Calculated properties

## wurtz-stannite CdCu2SiS4, keeping the MnCu2SiS4 lattice
DFT-HSE06 results
calculated band gap: 2.46 eV
experimental value: unstrained CdCu2SiS4 (wurtz-stannite, Pmn21): band gap 2.45 eV (300 K, indirect)

## ordered AgGaS0.5Te1.5 (C2), at 3 GPa
HISS+SOC results
calculated smallest direct gap: 1.865 eV

## CaAu2In2 (I4/mmm)
HSE12 results
density of states within about 0.2 eV of the Fermi level: 0.431 states/eV per atom

## WPtCu (P4/nmm), (110)-plane biaxial strain: +2%, cell clamped out of plane
MACE-MPA-0 (machine-learned potential) results
lowest optical phonon at the zone centre (negative if imaginary): 35.51 cm⁻¹

## Sc4GeSe2P (P2/m)
MACE-MPA-0 (machine-learned potential) results
bulk modulus: 72 GPa

## LaNbO4 (I41/a), -0.8% biaxial strain in the (001) plane
DFT-PBEsol results
calculated smallest direct gap: 4.292 eV
experimental value: unstrained LaNbO4 (monoclinic fergusonite, C2/c): band gap 4.35 eV (powder, UV-vis diffuse reflectance)

## Hf2BTe (R-3m)
PET-OMat-S (machine-learned potential) results
volume: 18.9 Å³ per atom

## Pt10InSn (C2/m)
r2SCAN-L results
volume: 16.3 Å³ per atom

## TiCr5 (C2/m), -2.4% biaxial strain in the (010) plane
MACE-MPA-0 (machine-learned potential) results
lowest optical phonon at the zone centre (negative if imaginary): 182.7 cm⁻¹

## wurtzite CdS (P63mc), +0.5% uniaxial strain along [1-100]
Stillinger-Weber (force field) results
energy relative to the unstrained cell: 0.203 meV/atom
uniaxial stress, positive in tension: 0.523 GPa

## YV2Sn2 (I4/mmm)
PBEsol+DMFT results
largest lasting moment of a d shell in the paramagnet: 0.384 μB
largest instantaneous moment of a d shell: 2.028 μB
mass enhancement of the quasiparticles: 1.409

## LaYCu2 (Amm2)
SevenNet-0 (machine-learned potential) results
lowest optical phonon at the zone centre (negative if imaginary): 58.44 cm⁻¹

## Ti2NbC2 (C2/c)
DFT-HSE06 results
density of states within about 0.2 eV of the Fermi level: 0.361 states/eV per atom

## WTe3Se8 (R-3m), at 3 GPa
r2SCAN+rVV10 results
density of states within about 0.4 eV of the Fermi level: 0.362 states/eV per atom

## BaLaAuO4 (I4mm)
DFT-PBEsol results
volume: 15.7 Å³ per atom

## ordered LiZnAs0.5P0.5 (Cm), +1.2% strain applied along the [100] axis
DFT-PBEsol results
remark: without LO-TO splitting
highest zone-center phonon: 338 cm⁻¹

## TiNb2Al9 (Fmmm), at 2.5 GPa
DFT-r2SCAN results
longest distance from Ti to its first shell of neighbours: 2.856 Å
change in volume: -1.851 %

## BaLi2Te2 (I4/mmm)
DFT-r2SCAN results
hole mass (harmonic mean over directions): 0.539 m_e

## KVBr4Cl2 (I-4m2)
SCAN results
remark: doubtful: it includes the strain energy of another functional's geometry
energy of mixing from KVCl6 and KVBr6 in the F-43m structure: -7.030 meV/atom

## Ga3Al4P3As4 (R3m)
DFT-PBEsol results
volume: 21.7 Å³ per atom

## NaScS2 (P-3m1)
DFT (LDA) results
shear modulus (Hill average): 38.16 GPa
Young's modulus (Hill average): 95.18 GPa
elastic constant C11: 128.6 GPa
elastic constant C12: 43.81 GPa
elastic constant C13: 26.77 GPa

## 2H-NbS2 (P63/mmc), +4.5% shear strain between [1-100] and [0001]
rVV10 results
remark: without LO-TO splitting
highest zone-center phonon: 386 cm⁻¹
experimental value: unstrained NbS2 (3-layer polytype, R3m): highest zone-centre phonon 450 cm⁻¹ (Raman spectroscopy)

## ReB2-type osmium diboride
rev-vdW-DF2 results
remark: doubtful: it includes the strain energy of another functional's geometry
formation energy: -0.19 eV per atom

## YRhAl5 (P4/mmm)
r2SCAN+rVV10 results
calculated band gap: 0.00 eV

## triiron silicide (Fm-3m), -3.6% strain applied along the [110] axis
r2SCAN+rVV10 results
magnetic moment: 1.68 μB per atom
experimental value: unstrained Fe3Si (DO3, Fm-3m): saturation moment per atom 1.2 μB (extrapolated to 0 K)

## ordered In0.6Ga0.2Al0.2N (R3m)
PET-OMat-S (machine-learned potential) results
shear modulus (Hill average): 66.72 GPa
Young's modulus (Hill average): 172.1 GPa
elastic constant C11: 234.7 GPa
elastic constant C12: 85.66 GPa
elastic constant C13: 73.21 GPa
elastic constant C33: 295.1 GPa

## LaZr2Ni (P4/mmm)
BEEF-vdW results
formation energy: -0.06 eV per atom

## ordered MgSe0.4Te0.6 (I-4m2)
DFT-HSE06 results
electron effective mass: 0.20 electron masses

## titanium trialuminide (Pm-3m), keeping the TiRu3 lattice
DFT-r2SCAN results
remark: without LO-TO splitting
highest zone-center phonon: 424 cm⁻¹

## Zn5Al2S8 (I-4m2)
PET-OMat-S (machine-learned potential) results
volume: 20.6 Å³ per atom

## MnAlSn (Pnma)
DFT-PBEsol results
lowest optical phonon at the zone centre (negative if imaginary): 95.52 cm⁻¹

## YLaIrZn (F-43m)
LAK results
density of states within about 0.2 eV of the Fermi level: 0.514 states/eV per atom
mean Fermi velocity: 5.981 10⁵ m/s